Calculated properties

diiron boride (I4/mcm), at 3 GPa by DFT-LDA → net magnetic moment μ 1.01 μB per atom; vs experiment: Fe2B (I4/mcm): net moment 1.27 μB/atom (at a low temperature, by magnetometry, on a single crystal)
Ga4Co3Pt (R3), AFM stacking of FM (0001) layers by DFT (PBEsol) → net magnetic moment μ 0.00 μB per atom
TaCo2ScO6 (R3) by r2SCAN meta-GGA (remark: doubtful: the cells may be in different spin or electronic states, so their differences needn't come from the stated change) → net magnetic moment μ 0.20 μB per atom
ZnCo2Fe (Fm-3m) by DFT (PBEsol) → net magnetic moment μ 1.19 μB per atom
CrCsS2 (Immm), FM ordering by TM → net magnetic moment μ 0.25 μB per atom
WRuCoAl (Pmmm) by BEEF-vdW → net magnetic moment μ 0.42 μB per atom
MnMg2Se3 (Imm2), collinear up-up-down state by DFT (PBEsol) → net magnetic moment μ 0.28 μB per atom
NbFe4Co (F-43m) by r2SCAN meta-GGA → net magnetic moment μ 1.66 μB per atom
LaFeC2 (Cc), on the lattice of CeFeC2 by TASK → net magnetic moment μ 0.31 μB per atom
Ni5PtFeMn (Amm2), +2% uniaxial strain parallel to [100] by r2SCAN meta-GGA → net magnetic moment μ 1.35 μB per atom
CoNi2Ga (P4/mmm), -3% biaxial strain in the (001) plane, other dimensions held by TM → net magnetic moment μ 0.49 μB per atom
1T-NiLi2O2, ↑↑ spin arrangement by PBEsol+SOC → net magnetic moment μ 0.40 μB per atom